First-principles data

* α-BaZr(PO4)2 (space group C2/m): HSE06 theoretical minimum direct band gap 6.21 eV
* monoclinic YBr4O3Cl (space group Pc, #7): HSE06 theoretical minimum direct band gap 2.99 eV
* cubic TaRbB6O12 (space group P213, #198): HSE06 theoretical minimum direct band gap 6.44 eV
* cubic BiRa2SbO6 (space group Fm-3m, #225): HSE06 theoretical minimum direct band gap 3.97 eV, ρ 9.06 g/cc, E_hull (compound itself excluded from the hull) -22 meV/atom
* monoclinic Sn2OF2 (space group P21/m, #11): HSE06 theoretical minimum direct band gap 3.50 eV
* monoclinic ordered BiI0.5Br0.5 (space group C2/m, #12): HSE06 theoretical minimum direct band gap 1.03 eV; vs experiment: BiI0.5Br0.5 (alloy, C2/m): band gap = 0.1 eV (77 K, laser ARPES on cleaved)
* 1T-GeS2: HSE06 theoretical minimum direct band gap 2.04 eV
* tetragonal ScTl4NaO4 (space group I-4, #82): HSE06 theoretical minimum direct band gap 3.07 eV
* rhombohedral LiSbS2 (space group R-3, #148): r2SCAN theoretical minimum direct band gap 1.94 eV
* rhombohedral Pt2NaSe3 (space group R-3m, #166): HSE06 theoretical minimum direct band gap 1.25 eV
* monoclinic Cu2C6N5H4Br (space group Cc, #9): HSE06 theoretical minimum direct band gap 2.56 eV
* brannerite V2CdO6: HSE06 theoretical minimum direct band gap 3.75 eV
* trigonal Rb4Te2O3 (space group P3m1, #156): HSE06 theoretical minimum direct band gap 3.54 eV
* monoclinic VNa2O2N (space group C2/c, #15): HSE06 theoretical minimum direct band gap 2.98 eV
* monoclinic PbSr2Na2O5 (space group C2, #5): HSE06 theoretical minimum direct band gap 2.84 eV
* orthorhombic VCuO2F2 (space group Cmcm, #63): HSE06 theoretical minimum direct band gap 0.74 eV
* Cs2Te2O5 (space group Amm2): HSE06 theoretical minimum direct band gap 3.17 eV, ρ 4.78 g/cc, E_hull (compound itself excluded from the hull) 30 meV/atom
* rhombohedral Al2S3 (space group R-3c, #167): HSE06 theoretical minimum direct band gap 3.69 eV; vs experiment: Al2S3 (α, P61): band gap = 4.1 eV (300 K)
* monoclinic WO3 (space group P21/c): r2SCAN theoretical minimum direct band gap 2.04 eV; vs experiment: smallest direct gap = 3.5 eV (direct optical gap, photoelectrochemical)
* tetragonal AuI2Br (space group P41212, #92): HSE06 theoretical minimum direct band gap 1.04 eV
* orthorhombic La2O2CN2 (space group Fmm2, #42): HSE06 theoretical minimum direct band gap 4.07 eV
* LiSrBi (space group P63/mmc): HSE06 theoretical minimum direct band gap 1.23 eV
* elpasolite InNaCs2F6: HSE06 theoretical minimum direct band gap 7.97 eV
* trigonal BeMg2P2 (space group P3m1, #156): HSE06 theoretical minimum direct band gap 2.68 eV
* rhombohedral GaBN2 (space group R-3m, #166): HSE06 theoretical minimum direct band gap 4.36 eV, ρ 4.48 g/cc, E_hull (compound itself excluded from the hull) 533 meV/atom
* monoclinic InCsGeTe4 (space group C2, #5): r2SCAN+rVV10 theoretical minimum direct band gap 0.98 eV
* MgZn3S4 (space group P-43m): HSE06 theoretical minimum direct band gap 3.58 eV; vs experiment: Zn0.75Mg0.25S (alloy, P63mc): band gap = 3.95 eV (film, 300 K, optical transmission)
* tetragonal GaTl4LiO4 (space group I-4, #82): HSE06 theoretical minimum direct band gap 2.30 eV
* monoclinic Ti4Tl2O9 (space group C2/m, #12): HSE06 theoretical minimum direct band gap 4.20 eV, theoretical band gap in the presence of spin-orbit coupling 3.89 eV
* LiBeP (space group P4/nmm): r2SCAN theoretical minimum direct band gap 1.97 eV
* tetragonal ZnSrI4 (space group I-42m, #121): r2SCAN+rVV10 theoretical minimum direct band gap 3.48 eV
* TeIBr (space group P21/c): optB86b-vdW theoretical minimum direct band gap 0.79 eV